Simulation summary

When Mg1 Mo2 O8 Zn1 (space group P2, #3) (+1.5% shear strain between [010] and [001]) is calculated with AM05 (remark: doubtful: the differences between the cells may be largely numerical noise or rounding), the direction-averaged hole mass mh (harmonic mean) is 2.233 m_e.

When Mn4HgO5 (space group I4/m) (no spin) is calculated with DFT-r2SCAN, the a is 6.832 angstrom, the lattice constant c is 4.129 angstrom, the ρ_calc is 8.622 g/cm³ and the mean nearest-neighbour distance is 1.975 angstrom.

We ran DFT-HSE06 on Al3 B1 N3 Sb1 (space group Amm2, #38) (remark: doubtful: it includes the strain energy of another functional's geometry) and found that its formation energy per atom is -0.58 eV atom⁻¹.

We ran r2SCAN+D3(BJ) on GeS2 (space group P3121) and found that its atomic volume is 22.6 Å³/atom. When GeS2 (I-42d) is measured, the volume is 22.88 Å³/atom (diffraction).

We ran DFT-PBEsol on Mg2YbWO6 (space group R3) (remark: doubtful) and found that its direction-averaged hole mass mh (harmonic mean) is 1.046 m_e.

When xenon (space group P6_3/mmc, #194) is calculated with DD-RSH-CAM, the calculated Eg (direct) is 10.31 eV. In experiments on Xe (fcc, Fm-3m), the band gap is 9.3 eV.

When Bi1 Sb1 U1 (space group P4/nmm, #129) (+3.6% biaxial strain in the (100) plane, other dimensions held) is calculated with DFT-PBEsol, the mean nearest-neighbour distance is 3.144 angstrom, the shortest Bi–neighbor distance in the first coordination shell is 3.127 angstrom and the longest Bi bond length in the first coordination shell is 3.898 angstrom.

We ran DFT-HSE06 on Al6 La1 Mn1 (space group P4/mmm, #123) (remark: doubtful) and found that its formation energy per atom is -0.23 eV atom⁻¹.

We ran DFT-PBEsol on Zr2GeC MAX phase and found that its density of states N(E) averaged over approximately EF ± 0.2 eV is 0.353 states/eV per atom, its shear modulus (VRH average) is 93.47 GPa, its E_VRH is 233.6 GPa, its elastic stiffness c11 is 266.7 GPa, its elastic stiffness c12 is 86.64 GPa and its elastic stiffness c13 is 106.9 GPa.

When C6H11F6N2P (space group P21/c) (at 2 GPa) is calculated with r2SCAN+D3(BJ) (remark: doubtful: two programs disagree under rVV10), the lattice parameter b is 8.188 angstrom and the volume change is -10.28 %. As measured, C6H11F6N2P (P21/c) has a = 8.757, b = 9.343, c = 13.701 Å (single crystal, 295 K, single-crystal X-ray diffraction, on the paper's own axes).

We ran PET-OMAD-S (machine-learned potential) on Al1 Nb8 (space group I4/mmm, #139) (on the lattice of Nb8In) and found that its shear modulus (VRH average) is 15.91 GPa, its E_VRH is 45.86 GPa, its elastic stiffness c11 is 140.2 GPa, its elastic stiffness c12 is 132.4 GPa, its elastic stiffness c13 is 113.3 GPa and its elastic stiffness c33 is 177.0 GPa.

We ran PET-OMAD-S (machine-learned potential) on NiAs-type MgTe (space group P63/mmc) (-1% uniaxial strain along [11-20]) and found that its atomic volume is 25.6 Å³/atom. Experiment gives unstrained MgTe (P63mc) a volume of 33.00 Å³/atom (diffraction).

When Co5 Cr1 Ti6 (space group Cmmm, #65) is calculated with DFT-r2SCAN, the a is 4.228 angstrom, the lattice parameter b is 12.65 angstrom, the lattice constant c is 5.965 angstrom, the ρ_calc is 6.596 g/cm³ and the mean nearest-neighbour distance is 2.575 angstrom.

When Cl4 Cs1 H2 Rb1 (space group I422, #97) is calculated with DFT (LDA) (remark: doubtful), the direction-averaged hole mass mh (harmonic mean) is 1.506 m_e.

We ran DFT (LDA) on Cd1 N1 Pb2 Sb1 (space group P4/mmm, #123) and found that its density of states N(E) averaged over approximately EF ± 0.2 eV is 0.270 states/eV per atom.

We ran DFT-PBEsol on Al5 Pt2 Rh3 (space group P4/mmm, #123) and found that its atomic volume is 13.6 Å³/atom.

When NiAgBi4 (space group P4/mmm) is calculated with WC, the density of states N(E) averaged over approximately EF ± 0.2 eV is 0.418 states/eV per atom.

We ran DFT-r2SCAN on Al1 P1 Se1 Zn1 (space group R3m, #160) and found that its formation energy per atom is -0.79 eV atom⁻¹.

We ran SG4 on Ag1 Cu2 Sb1 Se4 (space group I-42m, #121) and found that its formation energy per atom is -0.10 eV atom⁻¹.

When Br3 Co1 K1 (space group P6_3/mmc, #194) (no spin) is calculated with PBEsol+SOC, the calculated VBM–CBM gap is 0.00 eV.

When Ti8 W1 (space group I4/mmm, #139) is calculated with PET-OMAD-S (machine-learned potential), the lowest zone-center optical phonon frequency (negative if imaginary) is -96.12 1/cm.

When Ca3Au2Zn2Sb4 (space group P-3m1) (-2.4% biaxial strain in the (0001) plane) is calculated with PET-MAD-S 1.6 (machine-learned potential), the atomic volume is 25.1 Å³/atom.

When Ca1 Pd1 Sn4 (space group Cmcm, #63) is calculated with DFT-PBEsol, the density of states N(E) averaged over approximately EF ± 0.4 eV is 0.452 states/eV per atom.

When C20H16Br4FeS8Se8 (space group P-1, #2) (-2.4% biaxial strain in the (010) plane) is calculated with DFT (LDA), the calculated VBM–CBM gap is 0.00 eV.